Computed values

| crystal | symmetry | case | measured | functional | remark | average volume per atom [Å3/atom] |
|---|---|---|---|---|---|---|
| CdHg4Te6Zn | Cm | - | - | DFT (PBEsol) | - | 33.2 |
| MgS2Sn | P4mm | pressurized to 2 GPa | - | rev-vdW-DF2 | - | 22.8 |
| WN2 | P63/mmc | - | WN2 (R-3m): volume 13.18 Å³/atom (diffraction) | PW91 | - | 9.6 |
| BSi2Ti6 | P-62m | (0001) in-plane biaxial strain of +0.8% | unstrained BSi2Ti6 (P-62m): volume 14.86 Å³/atom (diffraction) | MACE-MPA-0 (machine-learned potential) | - | 14.7 |
| HfS8Ti2V | Pmmm | (100) in-plane biaxial strain of +1% | - | DFT (PBE) | - | 20.5 |
| NbO6PbTi2 | P4/mmm | - | - | MACE-MPA-0 (machine-learned potential) | - | 12.0 |
| C2N2Nb3V | P3m1 | - | - | PET-OMAD-S (machine-learned potential) | - | 10.4 |
| GeSb2Te4 | R-3m | -0.5% biaxial strain in the (0001) plane | - | DFT (PBEsol) | - | 28.7 |
| L10 FeNi | P4/mmm | initial space group P4/mmm | volume 11.49 Å³/atom (diffraction) | EAM (force field) | - | 10.3 |
| CaO2Pb | Pmma | - | - | revPBE | - | 17.0 |
| SSeSn2 | Pmn2_1 | - | - | DFT-LDA | - | 24.3 |
| GaInNSb | P3m1 | - | - | DFT (r2SCAN) | - | 21.7 |
| WMo2VS8 | P3m1 | - | - | PBE+D3(BJ) | - | 17.1 |
| FInO | Fddd | (010) in-plane biaxial strain of +0.75% | unstrained FInO (Fddd): volume 12.48 Å³/atom (diffraction) | DFT (PBE) | - | 13.1 |
| In2Ge2O7 | Fd-3m | at 6 GPa | In2Ge2O7 (C2/m) at ambient pressure: volume 12.54 Å³/atom (diffraction) | DFT (PBEsol) | - | 10.3 |
| H4MnO2Br2 | C2/m | - | - | DFT (r2SCAN) | not the ground state | 14.7 |
| PdPtSe3Te | Pc | (001) in-plane biaxial strain of +3% | - | rev-vdW-DF2 | - | 23.8 |
| Fe3Mn | Pmm2 | (010) in-plane biaxial strain of -0.8% | - | PW91 | - | 10.2 |
| Br3CsHg | Pm-3m | - | volume 38.42 Å³/atom (diffraction) | DFT (r2SCAN) | - | 35.3 |
| Ge2PbSi | P-4m2 | -2% uniaxial strain parallel to [110] | - | DFT (PBEsol) | - | 25.7 |
| Hf2TiN3 | I4/mmm | - | - | PET-OMat-S (machine-learned potential) | - | 11.1 |
| LiLaTiO4 | P4/nmm | -0.75% biaxial strain in the (001) plane | unstrained LiLaTiO4 (P4/nmm): volume 12.28 Å³/atom (diffraction) | PET-OMAD-S (machine-learned potential) | doubtful: it relaxed to a cell whose proportions differ from the given one's by over 8% | 11.9 |
| AlGa3P4 | Cm | - | - | GFN1-xTB (tight binding) | - | 22.2 |
| In4P3Sb | Amm2 | -1.2% uniaxial strain parallel to [010] | - | GFN1-xTB (tight binding) | - | 28.1 |